1. Tl<sub>3</sub>F<sub>2</sub>Br (space group P-6m2, hexagonal): GGA-PBE volume 27.1 Å3/atom
2. Hf2V2CN3 (space group C2/m), +2% biaxial strain in the (100) plane: GGA-PBEsol volume 10.5 Å3/atom
3. SnGe7Se8 (space group Cm): rVV10 volume 25.5 Å3/atom
4. Ca5ZnO6 (space group Amm2): GGA-PBEsol volume 15.2 Å3/atom
5. AcN (space group P6<sub>3</sub>mc, hexagonal): MACE-MPA-0 (machine-learned potential) volume 25.1 Å3/atom
6. Fe<sub>3</sub>CoPt<sub>3</sub>Ni (space group P2/m, monoclinic): GGA-PBEsol volume 12.7 Å3/atom
7. KScTi<sub>2</sub>O<sub>6</sub> (space group Amm2, orthorhombic): r²SCAN volume 11.8 Å3/atom
8. TiSi2O6 (space group C2): GGA-PBEsol volume 14.7 Å3/atom
9. Fe<sub>2</sub>Co<sub>4</sub>ZnSi (space group R-3m, rhombohedral): GGA-PBEsol volume 10.8 Å3/atom
10. T2-MgAl2C2 (space group P-3m1): PET-OMat-S (machine-learned potential) volume 11.5 Å3/atom [experiment: volume = 11.49 Å³/atom (298 K, diffraction)]
11. RhNi2 (space group P-3m1): MACE-MPA-0 (machine-learned potential) volume 12.3 Å3/atom
12. Sc<sub>2</sub>InHf<sub>2</sub>N<sub>5</sub> (space group R-3m, rhombohedral), at 12 GPa: GGA-PBE volume 12.2 Å3/atom
13. Ba2SrHf3O9 (space group Cmmm): GGA-PBEsol volume 14.1 Å3/atom
14. CrWB<sub>2</sub> (space group Amm2, orthorhombic), +2.4% biaxial strain in the (100) plane: GGA-PBE volume 9.8 Å3/atom
15. Mg<sub>3</sub>P<sub>2</sub> (space group P-3m1, trigonal): GGA-PBEsol volume 19.2 Å3/atom [experiment: Mg3P2 (Pn-3m): volume = 20.75 Å³/atom (diffraction)]
16. Ni3Cu3Al2 (space group P-4m2), -1.5% biaxial strain in the (110) plane: PET-OMat-S (machine-learned potential) volume 11.6 Å3/atom
17. Suzuki phase Li<sub>6</sub>MgF<sub>8</sub>, +2% biaxial strain in the (110) plane: GGA-PBEsol volume 9.3 Å3/atom
18. Ga<sub>6</sub>N<sub>5</sub>P (space group Cm, monoclinic), +4.5% uniaxial strain along [010]: GFN1-xTB (tight binding) volume 14.9 Å3/atom
19. Au<sub>3</sub>Cu<sub>3</sub>Sb<sub>2</sub> (space group Pmm2, orthorhombic): LDA volume 16.9 Å3/atom
20. ZrNb4VN6 (space group P3m1), at 8 GPa: GGA-PBEsol volume 10.1 Å3/atom
21. Zr2MnAs2 (space group P63/mmc): GGA-PBE volume 17.7 Å3/atom
22. CdZn<sub>2</sub>S<sub>3</sub> (space group P3m1, trigonal), -1.2% uniaxial strain along [1-100]: r²SCAN volume 21.3 Å3/atom
23. K6ZnSe4 (space group P63mc): r²SCAN volume 32.3 Å3/atom
24. ZrTi<sub>2</sub>VSi<sub>4</sub> (space group Pmm2, orthorhombic), at 8 GPa: LDA volume 13.9 Å3/atom